[r2SCAN meta-GGA] cubic V₂U [Fd-3m, #227]: D(E) averaged from about 0.4 eV below to about 0.4 eV above EF = 1.618 states/eV per atom
[r2SCAN meta-GGA] tetragonal PtLi₂F₆ [P4₂/mnm, #136], (100) surface plane, 7.0 Å thin film: E_surf = 1.34 J/m2
[N12-SX] orthorhombic ZnHgSeTe [Pmn2₁, #31], (100) surface plane, 8.5 Å thin film (remark: doubtful: this k-mesh is coarse for a metal): EA = 3.65 eV
[GAM] rhombohedral NiPd₅ [R32, #155], (10-10) surface plane, 8.1 Å thin film: calculated bandgap energy = 0.00 eV
[HISS+SOC] trigonal MoTiCN [P-3m1, #164], Zr incorporated on the Ti sublattice (next to 6 N), site fraction 1/8 (remark: doubtful: the cells may be in different spin or electronic states, so their differences needn't come from the stated change): D(E) averaged from about 0.4 eV below to about 0.4 eV above EF = 0.321 states/eV per atom
[DFT (PBEsol)] monoclinic Mg₂TeO₅ [C2/c, #15], neutral antisite Mg on the Te sublattice, relative to the pure elements, supercell of 48 atoms: E_f = 4.16 eV
[TM] cubic PtPS [P2₁3, #198], (001) surface plane, 11.6 Å thin film (remark: doubtful: it includes the strain energy of another functional's geometry): E_surf = 0.49 J/m2
[PET-MAD-S 1.6 (machine-learned potential)] monoclinic CdSn₅TeSe₅ [Cm, #8]: Γ-point frequency of the computational cell's topmost phonon branch = 160.7 1/cm
[r2SCAN meta-GGA] monoclinic Bi₂Ba₄O [P2₁/m, #11], neutral Ba vacancy (site 3 of 3), relative to the pure elements, supercell of 28 atoms: E_f = 3.60 eV
[r2SCAN meta-GGA] V3Se4 [C2/m] (remark: doubtful): magnetic moment per atom = 0.30 μB/atom
[DFT (PBEsol)] tetragonal NiHf₂Si₂ [P4/mbm, #127], neutral antisite Ni on the Si sublattice, 30 atoms/cell: D(E) averaged from about 0.4 eV below to about 0.4 eV above EF = 0.419 states/eV per atom
[DFT (PBEsol)] cubic Mg₂NF [Fd-3m, #227]: median optical transition energy = 7.296 eV
[DFT (PBEsol)] orthorhombic PdPt₃Ca₂Ge₄ [C222, #21], Bi incorporated on the Ge sublattice (site 2 of 3), site fraction 1/12: a = 6.080 Å, cell length b = 6.080 Å, unit-cell edge length c = 10.27 Å, average distance from the dopant site to its 4 nearest neighbors = 2.744 Å, relative change in volume per atom = 2.743 %
[HISS] trigonal Sn₂HfS₆ [P-31m, #162]: calculated bandgap energy = 2.14 eV
[r2SCAN meta-GGA] tetragonal Cu₂La₂O₅ [P4₂/m, #84]: D(E) averaged from about 0.4 eV below to about 0.4 eV above EF = 0.364 states/eV per atom
[BEEF-vdW] triclinic SnAgF₆ [P-1, #2], neutral interstitial F, relative to the pure elements, supercell of 32 atoms (remark: doubtful: it includes the strain energy of another functional's geometry): E_f = 0.81 eV
[DFT-LDA] monoclinic TiTa₂HfSe₈ [Cm, #8], isolated sheet, 2L: calculated bandgap energy = 0.00 eV
[SCAN+rVV10] monoclinic InBi₃Se₆ [Cm, #8]: calculated maximum bandgap in the neighbourhood of the Fermi energy = 0.484 eV, calculated HOMO-LUMO gap = 0.484 eV [observed: Bi1.5In0.5Se3 (alloy, R-3m): band gap = 0.6 eV (film, optical)]
[vdW-DF-C09] monoclinic AgCuSi₄P₆ [Cm, #8]: heat of formation = -0.12 eV atom⁻¹
[r2SCAN+D3(BJ)] monoclinic AgNCO [P2₁/m, #11], Pb incorporated on the Ag sublattice, site fraction 1/8: calculated maximum bandgap in the neighbourhood of the Fermi energy = 1.472 eV, calculated HOMO-LUMO gap = 0.437 eV
[vdW-DF3-opt2] zinc-blende FeN [F-43m, #216]: D(E) averaged from about 0.4 eV below to about 0.4 eV above EF = 0.700 states/eV per atom
[r2SCAN meta-GGA] Ag2NiGaF8 [Cmmm], (010) surface, 11.1 Å film: D(E) averaged from about 0.2 eV below to about 0.2 eV above EF = 0.290 states/eV per atom, spin polarisation of the electronic states near the Fermi level = 86.95 %, largest local magnetic moment (spin contribution) = 1.552 μB
[optPBE-vdW] triclinic ZnBaP₂O₇ [P-1, #2], Sb incorporated on the Zn sublattice, site fraction 1/4: cell spin magnetic moment = 1 μB, largest local magnetic moment (spin contribution) = 0.386 μB
[RS-DDH] cubic CuBC₄N₄ [P-43m, #215], Rh incorporated on the Cu sublattice, site fraction 1/4: calculated maximum bandgap in the neighbourhood of the Fermi energy = 5.240 eV, calculated HOMO-LUMO gap = 5.240 eV